Calculated properties

According to PBEsol, Mg2PCl [P-6m2] has a m$_{e}$* of 0.28 mₑ.
At the PBEsol level, ScZnAlO4 [R3m] (-1% biaxial strain in the (0001) plane) (remark: without LO-TO splitting) shows a highest-frequency Γ mode without LO–TO splitting of 690 cm⁻¹.
At the PET-MAD-S 1.6 (machine-learned potential) level, SnGeSi$_{6}$ [Cm] (+0.8% biaxial strain parallel to (010)) shows an average volume per atom of 22.4 A^3/atom.
At the PBEsol level, gamma-Ni (ferromagnetic order) shows an average volume per atom of 10.4 A^3/atom. In the lab, Ni (Fm-3m) shows a volume of 10.94 Å³/atom (293 K, diffraction).